First-principles data

HSE06 gives orthorhombic Pb4SSe3 (Imma) a theoretical electronic band gap of 0.73 eV.
SevenNet-l3i5 (machine-learned potential) predicts that tetragonal YSc2AlN4 (I4/mmm) has an elastic tensor component C44 of 124.5 GPa, a Poisson's ratio (Voigt–Reuss–Hill average) of 0.233, an isotropic aggregate VP of 8.645 km/s, a transverse sound velocity vt of the polycrystalline aggregate of 5.103 km/s and a Debye temperature from elastic constants of 740.1 K.
PET-MAD-S 1.6 (machine-learned potential) predicts that trigonal AgPd6AuSn4 (P-3m1) (P = 3 GPa) has a cell volume per atom of 17.0 Å³ per atom.
PBE+D3 gives trigonal Se (P3221) (remark: doubtful: it relaxed to a cell whose proportions differ from the given one's by over 8%) a cell volume per atom of 25.7 Å³ per atom. When it is measured, the volume is 27.26 Å³/atom (diffraction).
PBE0@PBE gives hexagonal La2O3 (P-3m1) (at 9 GPa) a theoretical minimum vertical band gap of 6.478 eV. When La2O3 (C-form, Ia-3) is measured, the optical gap is 5.6 eV (film, onset of strong absorption, UV absorption edge).
PW91 gives rhombohedral GaBP2 (R3m) (remark: without LO-TO splitting) a maximum zone-center phonon frequency (no LO-TO splitting) of 745 cm⁻¹.
SevenNet-l3i5 (machine-learned potential) gives monoclinic SMoO6 (P21/m) (remark: without LO-TO splitting) a maximum zone-center phonon frequency (no LO-TO splitting) of 1217 cm⁻¹.
EAM (force field) gives Fe2PtPd9 (P4/mmm) a bulk modulus of 200 GPa.
PET-OMat-S (machine-learned potential) predicts that orthorhombic TiNbRu4Al2 (Pmm2) has a bulk modulus of 184 GPa.
PBEsol predicts that monoclinic LaLuSi2O7 (C2) (applied [100]–[010] shear of +6.75%) has a theoretical minimum vertical band gap of 4.621 eV.
PBE gives rock-salt LaP (Fm-3m) (+3% biaxial strain in the (001) plane, other dimensions held) (remark: doubtful) a DOS near EF (about ±0.2 eV) of 0.063 states/eV per atom.
PET-OMAD-S (machine-learned potential) predicts that Pb9Si (R3m) has a cell volume per atom of 39.0 Å³ per atom.
SevenNet-0 (machine-learned potential) gives hexagonal GeTiO4 (P63) a cell volume per atom of 21.9 Å³ per atom.
PBE gives stishovite (silica) (P42/mnm) (-1.2% [110] uniaxial strain) a min. optical phonon freq. at Γ (imag. as negative) of 221.0 cm⁻¹ and a mean high-frequency relative permittivity of 3.462. In experiments on unstrained SiO2 (amorphous), the electronic permittivity is 2.13 (293 K, square of refractive index).
HSE03 predicts that 4H-germanium carbide (relaxed from P63mc polymorph 2) has a theoretical electronic band gap of 2.78 eV.
PBE predicts that delafossite AgTaN2 (R-3m) (biaxially strained by -1% in the (0001) plane) has a CBM effective mass of 0.33 m_e.
PET-OMat-S (machine-learned potential) gives trigonal Pt2Pd3Ge2Sn3 (P3m1) a modulus of rigidity (Hill average) of 5.79 GPa, an E_VRH of 16.97 GPa, an elastic tensor component C11 of 85.83 GPa, an elastic tensor component C12 of 83.71 GPa, an elastic tensor component C13 of 74.24 GPa and an elastic tensor component C33 of 92.55 GPa.
PBEsol predicts that monoclinic Si6C5 (C2/m) has a DOS near EF (about ±0.4 eV) of 0.236 states/eV per atom.
PBE predicts that Cs2Au2Br5Cl (Fmm2) (-3% biaxial strain in the (001) plane) has a cell volume per atom of 35.1 Å³ per atom.
PET-OMAD-S (machine-learned potential) predicts that orthorhombic Y3In5N8 (Cmm2) (biaxially strained by +1.2% in the (001) plane) has a cell volume per atom of 13.4 Å³ per atom.
PBEsol predicts that B2 ruthenium monosilicide (biaxially strained by +1% in the (001) plane) has a DOS near EF (about ±0.2 eV) of 0.121 states/eV per atom, a strain energy per atom of 4.109 meV atom⁻¹ and a ⟨σ∥⟩ (tension positive) of 5.668 GPa.
WC gives orthorhombic Co2Ni5 (Immm) (+2% [100] uniaxial strain) a DOS near EF (about ±0.2 eV) of 1.289 states/eV per atom, a near-EF spin polarization of -74.87 % and a largest atomic spin magnetic moment of 1.631 μB.
PBE predicts that tetragonal HfZrTi2O8 (I-4) (biaxially strained by +2.4% in the (001) plane) has a strain perpendicular to the (001) plane of -1.795 %.
RPBE gives Ni2CuSn (P-6m2) (remark: doubtful) an average band velocity magnitude at EF of 4.185 10⁵ m/s.